* Na3YbF6 (No. 148): r2SCAN formation enthalpy -3.40 eV/atom
* NiCoMoO6 (No. 149): r2SCAN+U formation enthalpy -1.34 eV/atom
* LiPt2Zn (Fm-3m): r2SCAN formation enthalpy -0.64 eV/atom
* BaSrBi2O6 (No. 146): r2SCAN formation enthalpy -1.98 eV/atom
* LiCuGe (No. 141): r2SCAN formation enthalpy -0.21 eV/atom
* HP-LaPtSn: r2SCAN formation enthalpy -1.16 eV/atom
* SiIF5 (No. 8): r2SCAN+D4 formation enthalpy -2.56 eV/atom
* MnU2N2 (No. 139): r2SCAN+rVV10 formation enthalpy -0.91 eV/atom
* ErCuSn (No. 186): PBE formation enthalpy -0.59 eV/atom
* Ca2CrNbO6 (No. 14): r2SCAN+U formation enthalpy -3.13 eV/atom
* RbSnI3 (No. 62): PBE formation enthalpy -0.94 eV/atom
* MnSe (P6422): r2SCAN formation enthalpy -0.83 eV/atom [experiment: MnSe (Fm-3m): formation enthalpy = -172 kJ/mol]
* TaVB2 (No. 38): PBE formation enthalpy -0.81 eV/atom
* RbSnCl3 (No. 62): r2SCAN+rVV10 formation enthalpy -1.66 eV/atom
* TiNb2Fe3C (No. 141): r2SCAN formation enthalpy -0.32 eV/atom
* LuZr2Co (No. 63): PBEsol formation enthalpy -0.20 eV/atom
* Ir5Cd2ZnB2 (No. 127): PBE formation enthalpy -0.12 eV/atom
* ZrSeS2 (No. 62): r2SCAN formation enthalpy -1.37 eV/atom
* Nb4B3C2 (Cmcm): PBE formation enthalpy -0.70 eV/atom
* BaPd2Zn (R-3m): r2SCAN formation enthalpy -0.61 eV/atom
* Fe4Co5Ge3 (No. 119): r2SCAN formation enthalpy -0.18 eV/atom
* Cu3Au-type MgPt3: PBE formation enthalpy -0.58 eV/atom [experiment: formation enthalpy = -178 kJ/mol, or -0.4612 eV/atom (powder, 298 K, solution calorimetry in tin)]
* KSc(C2O4)2·2H2O (P6222): r2SCAN+rVV10 formation enthalpy -1.62 eV/atom
* Ni2SiAs (No. 11): PBE formation enthalpy -0.35 eV/atom
* MnFeCo (No. 129): r2SCAN formation enthalpy 0.00 eV/atom
* LiZnBN2 (No. 119): r2SCAN formation enthalpy -0.72 eV/atom
* CsKV2F6 (No. 194): r2SCAN+U formation enthalpy -3.02 eV/atom
* Cr2RhIr (No. 194): r2SCAN formation enthalpy -0.10 eV/atom
* ordered Sn0.5Ge0.5Se (No. 160): PBE formation enthalpy -0.32 eV/atom
* RbNi3AlO8 (R-3m): r2SCAN+rVV10 formation enthalpy -1.59 eV/atom
* Sr2Fe(CN)2 (No. 38): r2SCAN formation enthalpy -0.36 eV/atom
* YReSi (P-62m): r2SCAN formation enthalpy -0.41 eV/atom